Computed values

compound, space group, system, functional, remark, calculated E_g [eV], experiment
hexagonal NbWCo4, No. 187, -, r2SCAN, -, 0.00, -
trigonal Cs2CuScCl6, No. 164, -, B3LYP, -, 3.85, -
SnF2, Fm-3m, -, PBE, -, 3.29, -
monoclinic Li2TiO3, No. 15, -0.8% (001) biaxial strain, optB88-vdW, -, 2.48, -
monoclinic PtPdF8, No. 5, "uniaxial [100] strain of +1%, laterally clamped", HSE06@PBE, "doubtful: the step to a band edge, which was taken from another method's bands, may not hold here", 2.29, -
rhombohedral InScO3, No. 161, -, rSCAN, -, 3.46, -
WMo6C7, P-6m2, -, PBE, -, 0.00, -
4H-ZnS, No. 186, -2.25% (0001) biaxial strain, WC, -, 2.09, "unstrained ZnS (4H, P63mc): band gap 3.85 eV"
orthorhombic Si2GeO6, No. 21, +2% (001) biaxial strain, HSE06@PBE, -, 6.65, -
CaLaBi2O6, Fm-3m, -, PBE, -, 0.00, -
monoclinic BaNaP6, No. 8, -, RPBE+D3, -, 0.00, -
orthorhombic SnGeO2, No. 36, under an applied pressure of 1.5 GPa, HSE06@PBE, -, 2.13, -
cubic FeSi, No. 198, cell parameters taken from RuSi, PW91, -, 0.00, "unstrained FeSi (cubic B20, P213): band gap 0.07 eV (single crystal, infrared reflectivity)"
tetragonal ScIn2AlN4, No. 111, -, LDA (VWN), -, 1.36, -
LiZrPt2, Fm-3m, at 4 GPa, PW91, -, 0.00, -
rutile-type CaBr2, -, under an applied pressure of 3 GPa, PBEsol, -, 4.30, -
WMoS4, -, "two-dimensional crystal, in-plane uniaxial ε = +1.5%, ⊥ shortest lattice translation", PBEsol, -, 1.76, -
monoclinic GeSi2N4, No. 11, -2% (001) biaxial strain, HSE06@PBE, -, 5.16, -
Cs3Rb2Br2I3, I4/mmm, +0.8% uniaxial strain along [001], RPBE, -, 4.10, -
monoclinic SnGe3SSe3, No. 6, -, rSCAN, -, 0.83, -
orthorhombic In5P2Sb3, No. 44, [010] axis strained uniaxially by +1%, r2SCAN, -, 0.00, -
orthorhombic Cr3SiO8, No. 47, "uniaxial [001] strain of +2.4%, laterally clamped", PBE, -, 0.00, -
monoclinic MgZn3Sn2Si2N8, No. 5, [100] axis strained uniaxially by +1.2%, PBE, -, 1.35, -
tetragonal InAlP2, No. 115, "uniaxial [001] strain of +2.4%, laterally clamped", PBE, -, 1.57, "In0.5Al0.5P (zincblende random alloy, F-43m): smallest direct gap 2.6 eV (film, low-temperature optical absorption)"